zirconium thallium carbide MAX phase by PET-OMAD-S (machine-learned potential) -> average volume per atom 18 Å³/atom
ordered GaP$_{0.5}$As$_{0.25}$Sb$_{0.25}$ (space group P$\bar{4}$2m, no. 111) by PBE+D3(BJ) (remark: without LO-TO splitting) -> highest Γ-point phonon frequency 339 1/cm
MgZn3O4 (space group Amm2), -3.6% biaxial strain in the (010) plane, other dimensions held by SCAN -> calculated E$_{g}$^dir 1.737 eV [observed: Mg0.25Zn0.75O (alloy, wurtzite, P63mc): band gap = 3.8 eV (film, 300 K, optical absorption)]
ordered Mo$_{2}$Ga$_{0.5}$Al$_{0.5}$C (space group P$\bar{6}$m2, no. 187) by MACE-MPA-0 (machine-learned potential) -> lowest optical phonon frequency at Γ (imaginary shown as negative) 65.37 1/cm
ordered ZnSn$_{0.5}$Ge$_{0.5}$O$_{3}$ (space group R3, no. 146), under biaxial strain of -1.5% in the (0001) plane by DFT (PBE) -> average volume per atom 11 Å³/atom
In$_{2}$N$_{4}$ScY (space group P3m1, no. 156), under biaxial strain of +3% in the (11$\bar{2}$0) plane by r2SCAN meta-GGA -> strain perpendicular to the (11$\bar{2}$0) plane -2.811 %
AgMg$_{2}$Pt (space group Fm$\bar{3}$m, no. 225), under an applied pressure of 8 GPa by DFT-LDA (remark: doubtful) -> Fermi velocity averaged over the Fermi surface 10.78 10⁵ m/s
Nb3VC3Si (space group P3m1), -3% uniaxial strain along [1-100] by DFT (PBEsol) -> N(E) within ~0.4 eV of E$_{F}$ 0.498 states/eV per atom
Co$_{3}$Te$_{4}$ (space group Fd$\bar{3}$m, no. 227), under biaxial strain of +1% in the (001) plane by r2SCAN meta-GGA -> magnetic moment per atom 0.2 μ_B/atom
layered LiMoO$_{2}$ (space group R$\bar{3}$m, no. 166) by DFT (PBE) -> average volume per atom 9 Å³/atom
Cu$_{3}$Mn$_{2}$Na$_{8}$O$_{10}$ (space group Cm, no. 8) by r2SCAN meta-GGA -> highest spin magnetic moment among all atomic sites 3.640 μB
Nb$_{6}$PtRh (space group P4/mmm, no. 123) by r2SCAN meta-GGA -> average volume per atom 17 Å³/atom
Ga2AlAs3 (space group I-4m2) by HSE06@PBE -> calculated E$_{g}$^dir 1.626 eV
CaLi$_{2}$Si (space group P4/mmm, no. 123), P4/mmm chemical order, 67% hetero-pairs by MACE-MPA-0 (machine-learned potential) -> average volume per atom 21 Å³/atom
HfZrSSe3 (space group P3m1), +1.5% biaxial strain in the (0001) plane by r2SCAN meta-GGA -> calculated VBM–CBM gap 0.7 eV
berlinite AlPO4 (space group P3121), +1.2% shear strain between [1-100] and [11-20] by DFT (PBE) -> ΔE vs. the undeformed cell 0.192 meV atom⁻¹, shear stress σ$_{s}$ 0.369 GPa